Computed values

Co12Ga3Ge (R-3m); r2SCAN; largest atomic moment: 2.16 μB; magnetisation: 1.25 T; size of the spin polarisation at Fermi level: 60 %; lead of parallel spins over the best other order: 41 meV per magnetic atom
Sr24Ca7NiO32 (R3m); PBE0 (remark: the magnetic order is undecided); largest atomic moment: 1.59 μB; magnetisation: 0.02 T
Y8Ni3SnF32 (C2/m); r2SCAN+U (remark: the magnetic order is undecided); largest atomic moment: 1.75 μB; magnetisation: 0.04 T; lead of parallel spins over the best other order: 0.0 meV per magnetic atom
hexagonal GdNi5 (P6/mmm, no. 191); r2SCAN; largest atomic moment: 7.09 μB; magnetisation: 0.76 T; size of the spin polarisation at Fermi level: 56 %; lead of parallel spins over the best other order: -18 meV per magnetic atom [measured: saturation moment per atom = 1.02 μB (CaCu5 type, 1.4 K)]
tetragonal BaLa2MnO5 (P4/mbm, no. 127); r2SCAN; largest atomic moment: 3.89 μB; magnetisation: 0.41 T
tetragonal As2CePd2 (I4/mmm, no. 139); r2SCAN (remark: the magnetic order is undecided); largest atomic moment: 1.01 μB; magnetisation: 0.12 T; size of the spin polarisation at Fermi level: 20 %; lead of parallel spins over the best other order: 0.0 meV per magnetic atom [measured: saturation moment per atom = 0.4 μB (tetragonal ThCr2Si2-type, single crystal, in a saturating field, 2 K, isothermal magnetisation)]
CeSbSe (P4/nmm); r2SCAN+rVV10 (remark: the magnetic order is undecided); largest atomic moment: 0.97 μB; magnetisation: 0.14 T; size of the spin polarisation at Fermi level: 59 %
orthorhombic Co3Fe2Ge (Cmmm, no. 65); r2SCAN; largest atomic moment: 3.12 μB; magnetisation: 1.81 T; size of the spin polarisation at Fermi level: 28 %; lead of parallel spins over the best other order: 168 meV per magnetic atom
rhombohedral MnRh36Sn23 (R3, no. 146); r2SCAN; largest atomic moment: 3.86 μB; magnetisation: 0.05 T; size of the spin polarisation at Fermi level: 10 %; lead of parallel spins over the best other order: 5 meV per magnetic atom
Co3Al (Fm-3m); r2SCAN; largest atomic moment: 2.10 μB; magnetisation: 1.26 T; size of the spin polarisation at Fermi level: 58 %; lead of parallel spins over the best other order: 93 meV per magnetic atom
HfNbTe4 (P-3m1); r2SCAN+rVV10 (remark: the magnetic order is undecided); largest atomic moment: 0.43 μB; magnetisation: 0.04 T; size of the spin polarisation at Fermi level: 1 %; lead of parallel spins over the best other order: 0.0 meV per magnetic atom
Sr3Mn2O7 (I4/mmm); r2SCAN; largest atomic moment: 2.41 μB; magnetisation: 0.00 T; lead of parallel spins over the best other order: -80.1 meV per magnetic atom